{"compound": "rhombohedral CaNi4O8", "space_group": "R-3m", "method": "r2SCAN meta-GGA", "a [Å]": 5.657, "c-axis lattice parameter [Å]": 16.69, "density ρ [g/cm³]": 4.338, "mean nearest-neighbor separation [Å]": 1.919, "shortest center-to-vertex distance in the Ca coordination polyhedron [Å]": 2.363, "maximum distance from Ca to its first-shell neighbors [Å]": 2.363}
{"compound": "tetragonal AuHfMnTi", "space_group": "P4mm", "system": "in the HfTiMnNi lattice", "method": "r2SCAN meta-GGA", "density of states within about 0.2 eV of the Fermi energy [states/eV per atom]": 0.704, "mean Fermi speed [10⁵ m/s]": 3.727}
{"compound": "Hf3Ta2NbC6", "space_group": "P-3m1", "system": "on the lattice of Ti3Ta2NbC6", "method": "r2SCAN meta-GGA", "intrinsic resistivity at 300 K [μΩ cm]": 12.7}
{"compound": "Heusler AlPd2Zr", "space_group": "Fm-3m", "method": "SCAN", "density of states within about 0.2 eV of the Fermi energy [states/eV per atom]": 0.624, "mean Fermi speed [10⁵ m/s]": 4.464}
{"compound": "tetragonal Li2PbRaSe4", "space_group": "I-42m", "method": "r²SCAN+SOC", "CBM effective mass [m_e]": 0.46}
{"compound": "triclinic AsGeSb3SiZn2", "space_group": "P1", "method": "r²SCAN+SOC", "remark": "doubtful: it includes the strain energy of another functional's geometry", "heat of formation [eV atom⁻¹]": -0.08}
{"compound": "tetragonal C2GeTa2Zr5", "space_group": "I4/mmm", "method": "PET-MAD-S 1.6 (machine-learned potential)", "B0 [GPa]": 142}
{"compound": "trigonal N3YZr2", "space_group": "P-3m1", "method": "vdW-DF2", "heat of formation [eV atom⁻¹]": -1.79}
{"compound": "Cd2HgSeS2", "space_group": "Imm2", "method": "HSE06 hybrid DFT", "calculated VBM–CBM gap [eV]": 1.15}
{"compound": "trigonal HfMoS3Te", "space_group": "P3m1", "system": "at p = 2 GPa", "method": "r2SCAN meta-GGA", "density of states within about 0.2 eV of the Fermi energy [states/eV per atom]": 0.561}
{"compound": "vacancy-ordered double perovskite Br6Cs2Ru", "method": "DFT-LDA", "largest atomic spin magnetic moment [Bohr magnetons]": 1.393}
{"compound": "orthorhombic Ge5Si4Sn", "space_group": "Imm2", "method": "HSE06 hybrid DFT", "heat of formation [eV atom⁻¹]": 0.04}
{"compound": "tetragonal GeSi3TiW", "space_group": "P4/mmm", "method": "vdW-DF-cx", "volume [A^3/atom]": 14.1}
{"compound": "trigonal CsF6RbTe", "space_group": "P3", "system": "(0001)-plane biaxial strain: -0.5%", "method": "DFT (PBEsol)", "E_strained − E_unstrained [meV per atom]": 0.108, "average in-plane stress (tensile positive) [GPa]": -0.177}
{"compound": "Sc6WO12", "space_group": "R-3", "system": "+3.6% shear strain between [1-100] and [0001]", "method": "HSE06 hybrid DFT", "calculated smallest direct gap [eV]": 4.896, "E_strained − E_unstrained [meV per atom]": 4.698, "shear stress τ [GPa]": 3.704}
{"compound": "monoclinic N2Sc3", "space_group": "C2/m", "method": "DFT-LDA", "calculated VBM–CBM gap [eV]": 0.00}
{"compound": "B1 cadmium(II) selenide", "system": "(110)-plane biaxial strain: -1.2%", "method": "AM05", "volume [A^3/atom]": 22.2, "measured": "unstrained CdSe (P63mc): volume = 28.05 Å³/atom (diffraction)"}
{"compound": "orthorhombic Gd3In3Pd5Rh", "space_group": "Imm2", "method": "DFT (PBEsol)", "mean bond length at the Rh site for 8-fold coordination [Å]": 2.889}
{"compound": "MgTiRhTl", "space_group": "F-43m", "method": "DD-r²SCANH", "calculated VBM–CBM gap [eV]": 0.70}
{"compound": "orthorhombic AlCuGaTi", "space_group": "Pmmm", "system": "in the HfCuGaAl lattice", "method": "HSE06 hybrid DFT", "density of states within about 0.2 eV of the Fermi energy [states/eV per atom]": 0.341, "mean Fermi speed [10⁵ m/s]": 5.961}
{"compound": "trigonal O6Ru2Sr", "space_group": "P-31m", "system": "(0001)-plane biaxial strain: -4.5%", "method": "PBEsol+DMFT", "largest persistent d-electron local moment in the paramagnet [Bohr magnetons]": 1.184, "largest instantaneous d-electron local moment [Bohr magnetons]": 1.989}
{"compound": "cubic IrMgNbZn", "space_group": "F-43m", "method": "optPBE-vdW", "lowest optical-branch frequency at the BZ center (negative for an imaginary mode) [cm-1]": 110.4}
{"compound": "tetragonal Nb7Pt", "space_group": "I4/mmm", "system": "in the V7Pt lattice", "method": "DFT (PBEsol)", "remark": "without LO-TO splitting", "ω_max(Γ) [cm-1]": 355}
{"compound": "rhombohedral Cu3Te2", "space_group": "R32", "system": "in the Pd3Te2 lattice", "method": "LDA (VWN)", "density of states within about 0.2 eV of the Fermi energy [states/eV per atom]": 0.797}